First-principles data

crystal	symmetry	system	method	remark	result	experiment
Mg2Cd3Se5	I-4m2	-0.5% biaxial strain in the (001) plane	DFT (PBEsol)	-	atomic volume 27.2 Å³ per atom	-
Mg2Cd3S3Se2	R3m	-	HSE06 hybrid DFT	-	atomic volume 25.7 Å³ per atom	-
PbTe	P63/mmc	+2.4% biaxial strain in the (11-20) plane	r2SCAN meta-GGA	-	atomic volume 36.3 Å³ per atom	unstrained PbTe (Fm-3m): volume 33.73 Å³/atom (diffraction)
Cu2Mo	P6/mmm, no. 191	-	r2SCAN meta-GGA	-	lowest optical-branch frequency at the BZ center (negative for an imaginary mode) 76.33 cm⁻¹	-
Ti2Mo	Cmcm	-	r2SCAN meta-GGA	-	calculated energy gap 0.00 eV	-
SnSr6O8	Fm-3m, no. 225	-	PET-OMAD-S (machine-learned potential)	without LO-TO splitting	top zone-centre optical mode 470 cm⁻¹	-
Sn2P2Te5	P-3m1, no. 164	-	rVV10	-	GH 25.12 GPa; VRH Young's modulus 62.80 GPa; elastic modulus C11 80.53 GPa; elastic modulus C12 23.50 GPa; elastic modulus C13 30.65 GPa; elastic modulus C33 51.87 GPa	-
Zn3CdSe3Te	R3m, no. 160	-	DFT (PBEsol)	doubtful	static dielectric constant ε0 11.3	-
tetragonal platinum(II) sulfide	-	at 9 GPa	r2SCAN meta-GGA	-	atomic volume 17.6 Å³ per atom	PtS (P42/mmc) at ambient pressure: volume 18.36 Å³/atom (diffraction)
Ti3C2N	P-3m1, no. 164	in the Zr3C2N lattice	HSEsol+SOC	-	density of electronic states g(E) within roughly 0.2 eV on either side of the Fermi level 0.215 states/eV per atom	-
MgTiZnPt	F-43m	-	OFR2	-	E_f -0.59 eV per atom	-
SnSiGe4N8	Pm, no. 6	-	PET-OMAD-S+D3(BJ) (machine-learned potential)	-	GH 70.97 GPa; VRH Young's modulus 182.7 GPa; maximum phonon frequency at Γ (simulation cell) 944.0 cm⁻¹; ΔH_mix relative to SnSi5N8 (Pm) and SnGe5N8 (Pm) 14.46 meV per atom; ν_VRH 0.287; hardness (Vickers, empirical estimate) 10.72 GPa	-